Calculated properties

compound, space group, system, measured, functional, remark, result
tetragonal H4 K1 Mg1 Rb1, "I4mm, #107", at 10 GPa, -, PBEsol, -, volume 13 Å³/atom
tetragonal Cs1 K1 Se1, "P42/mmc, #131", with the lattice vectors of CsKS, -, PBEsol, -, lowest optical phonon at the zone centre (negative if imaginary) 46.08 cm⁻¹
rhombohedral Ga4 In1 P5, "R3m, #160", -, -, PET-OMat-S (machine-learned potential), -, lowest optical phonon at the zone centre (negative if imaginary) 46.95 cm⁻¹
orthorhombic Ga1 Mg1 Ru1, "Pmmm, #47", -, -, r2SCAN, -, volume 18 Å³/atom
cubic Cu3 Te1, "Pm-3m, #221", -, -, TM, -, density of states within about 0.2 eV of the Fermi level 0.185 states/eV per atom; mean Fermi velocity 9.924 10⁵ m/s
rhombohedral C2 Ti1 V1, "R-3m, #166", -, -, MACE-MPA-0 (machine-learned potential), without LO-TO splitting, top optical phonon 707 cm-1
tetragonal C1 Si5 Sn2, "P-42m, #111", -, -, r2SCAN, -, density of states within about 0.2 eV of the Fermi level 0.189 states/eV per atom
triclinic Au1 Cd1 Cu1 Ge1 S3 Te1, "P1, #1", at 2 GPa, -, HSE06, without LO-TO splitting, top optical phonon 383 cm-1
hexagonal Ca1 O1, "P63/mmc, #194", -, Ca1 O1 (Fm-3m): bulk modulus = 114 GPa, r2SCAN, -, bulk modulus 94 GPa
orthorhombic Pt4 Sc1 Sr2 Y1 Zn2, "C222, #21", -, -, r2SCAN, -, theoretical band gap 0.0 eV
orthorhombic Ga1 N4 Sc3, "Cmmm, #65", -, -, PBEsol, -, bulk modulus 211 GPa
tetragonal Ag1 Cu1 In4, "P4/mmm, #123", -, -, MACE-MPA-0 (machine-learned potential), -, volume 24 Å³/atom
SrZnO2, Cmcm, -, SrZnO2 (Pnma): volume = 13.90 Å³/atom (diffraction), PBEsol, -, volume 14 Å³/atom
cubic La3 S1 Sc1, "Pm-3m, #221", -, -, LDA, -, longitudinal speed of sound in a polycrystal 4.204 km/s; transverse speed of sound in a polycrystal 2.287 km/s; elastic Debye temperature 239.1 K
tetragonal Pd1 Ta2, "I4/mcm, #140", -, -, r²SCAN+rVV10, -, energy of formation -0.1 eV/atom
tetragonal Cd4 S5 Zn1, "I-4m2, #119", -, -, Stillinger-Weber (force field), -, volume 24 Å³/atom
monoclinic Al1 Au1 S2, "C2/c, #15", +0.75% biaxial strain parallel to (001), -, HSE06, -, theoretical band gap 1.5 eV
monoclinic Au2 Bi1 In1, "Pm, #6", at 2 GPa, -, PBEsol, without LO-TO splitting, top optical phonon 129 cm-1
stannite Cu2CdGeTe4, -, at 2 GPa, -, r2SCAN, without LO-TO splitting, top optical phonon 234 cm-1
tetragonal Al1 Ga1 In2 S4, "I-42m, #121", -, -, HSE06, -, shear modulus (Hill average) 25.93 GPa; Young's modulus (Hill average) 63.15 GPa; elastic constant C11 67.53 GPa; elastic constant C12 21.91 GPa; elastic constant C13 10.62 GPa; elastic constant C33 120.2 GPa
Ag3BiS4, I-42m, -, -, TM, -, density of states within about 0.2 eV of the Fermi level 0.483 states/eV per atom
orthorhombic Au1 Cs1 Mg1 Te2, "Cmme, #67", +3% biaxial strain parallel to (010), -, PBEsol, without LO-TO splitting, top optical phonon 273 cm-1
trigonal Hf1 S1 Se1, "P-3m1, #164", superlattice period 2 + 2, -, rev-vdW-DF2, -, theoretical band gap 0.6 eV
orthorhombic Ge1 Se2, "C222, #21", -, "Ge1 Se2 (amorphous): optical gap = 2.24 eV (298 K, approximate)", HSE06+D3(BJ), doubtful, theoretical band gap 1.1 eV